Calculated properties

## TiPtNi₂Si₄ (space group Pm, No. 6), +1.5% uniaxial strain along [001]
PET-OMat-S (machine-learned potential) results
remark: doubtful: it relaxed to a cell whose proportions differ from the given one's by over 8%
E(ε) − E(0): 0.974 meV/atom
stress along the uniaxial loading direction (positive for tension): 1.595 GPa

## disilicon dinitride oxide (space group Cmc2₁, No. 36), -2.4% uniaxial strain along [100]
PET-MAD-S 1.6+D3(BJ) (machine-learned potential) results
E(ε) − E(0): 5.674 meV/atom
stress along the uniaxial loading direction (positive for tension): -6.437 GPa

## KLaHf₂O₆ (space group Fm3̄m, No. 225), on the lattice of KLaTi2O6
HSEsol results
calculated E_gap: 4.86 eV

## NaBiRu₂O₆ (space group R3, No. 146)
RPBE results
total magnetic moment per atom: 0.39 μ_B/atom

## HfV₄C₃ (space group P6₃/mmc, No. 194)
PET-MAD-S 1.6 (machine-learned potential) results
polycrystalline shear modulus in the Voigt-Reuss-Hill approximation: 31.94 GPa
isotropic Young's modulus in the Voigt–Reuss–Hill (VRH) scheme: 90.72 GPa
elastic stiffness constant C11: 277.1 GPa
elastic stiffness constant C12: 203.9 GPa
elastic stiffness constant C13: 95.70 GPa
elastic stiffness constant C33: 357.9 GPa

## SiGe (space group P-3m1), +4.5% biaxial strain in the (0001) plane
PBE results
lattice strain perpendicular to the (0001) planes: -1.100 %

## CoAu2In3 (space group P3m1)
PBE results
remark: doubtful: it includes the strain energy of another functional's geometry
ΔH_f: 0.17 eV per atom

## Na₃H₆TaO₇ (space group R3, No. 146), +1.6% biaxial strain in the (0001) plane
PBEsol results
calculated E_gap: 4.07 eV

## LiC (space group Immm, No. 71), -1.5% biaxial strain in the (100) plane
GW (G0W0 from PBEsol) results
calculated direct gap E_g,dir: 5.555 eV

## MnZnPBr (space group R3m, No. 160)
LDA results
volume per atom: 17.9 A^3/atom

## rhombohedral barium titanium oxide (space group R3m, No. 160), +3% uniaxial strain along [0001]
PBEsol results
lattice parameter a: 5.633 angstrom
c lattice constant: 7.149 angstrom
calculated density: 5.914 g/cm3
mean distance to the closest neighbouring atom: 2.057 angstrom
shortest Ba nearest-neighbour distance: 2.790 angstrom
largest Ba–ligand distance in the first coordination shell: 2.983 angstrom
experiment: unstrained BaTiO3 (P4mm): density 5800 kg/m³ (literature input to plate model); unstrained BaTiO3 (R3m): a = 5.656, c = 6.953 Å (diffraction)

## BiSbTe₃ (space group R3m, No. 160), -0.75% uniaxial strain along [11-20]
PBE+D3(BJ) results
E(ε) − E(0): 0.280 meV/atom
stress along the uniaxial loading direction (positive for tension): -0.370 GPa

## InGaN₂ (space group R3̄m, No. 166)
rev-vdW-DF2 results
remark: doubtful: the gap is so narrow that the bands may be crossed or inverted
calculated E_gap: 0.05 eV
experiment: In0.5Ga0.5N (alloy, wurtzite, P63mc): band gap 1.75 eV (film, 295 K, optical absorption)

## Al₂PAs (space group R3m, No. 160)
GFN1-xTB (tight binding) results
polycrystalline shear modulus in the Voigt-Reuss-Hill approximation: 33.57 GPa
isotropic Young's modulus in the Voigt–Reuss–Hill (VRH) scheme: 86.61 GPa
elastic stiffness constant C11: 122.1 GPa
elastic stiffness constant C12: 47.34 GPa
elastic stiffness constant C13: 38.04 GPa
elastic stiffness constant C33: 127.5 GPa

## Ni3Sn2Sb2 (space group Cm), +2% biaxial strain in the (001) plane
LDA results
largest Sn–ligand distance in the first coordination shell: 2.972 angstrom
lattice strain perpendicular to the (001) planes: -1.864 %

## GePbCSn (space group Pmm2, No. 25)
PBEsol results
remark: doubtful: it relaxed to a cell whose proportions differ from the given one's by over 8%
ΔH_f: 0.81 eV per atom

## Zn₃SeTe₂ (space group I4̄m2, No. 119), +2.4% uniaxial strain along [001], other dimensions held
PBE0@PBE results
calculated direct gap E_g,dir: 2.548 eV

## Zn₂SSe (space group P3m1, No. 156), +3% biaxial strain in the (0001) plane, other dimensions held
PBE results
lowest q = 0 optical phonon frequency ν_opt (minus sign if imaginary): 60.20 cm-1

## Ta₂NbSi₆ (space group C222, No. 21), +2.4% biaxial strain in the (001) plane, other dimensions held
PBE results
DOS within ~0.2 eV of E_F: 0.363 states/eV per atom
E(ε) − E(0): 21.04 meV/atom
direction-averaged in-plane stress σ_ip (positive for tension): 9.113 GPa

## Ga₂BC₂ (space group I4/mmm, No. 139)
PBE results
DOS within ~0.2 eV of E_F: 0.149 states/eV per atom

## ScTaNb₂Mn₂ (space group Imm2, No. 44), at 15 GPa
PBEsol results
lattice parameter a: 4.988 angstrom
cell parameter along the b axis: 5.259 angstrom
c lattice constant: 6.760 angstrom
calculated density: 9.768 g/cm3
mean distance to the closest neighbouring atom: 2.569 angstrom
shortest Ta nearest-neighbour distance: 2.741 angstrom

## LaYBr3Cl3 (space group P-6)
r2SCAN results
calculated E_gap: 3.90 eV

## ZnMn₂Se₄ (space group Fd3̄m, No. 227)
revPBE results
total magnetic moment per atom: 1.13 μ_B/atom

## Ti2Ga (space group P63/mmc), at 7.5 GPa
LDA results
DOS within ~0.2 eV of E_F: 1.054 states/eV per atom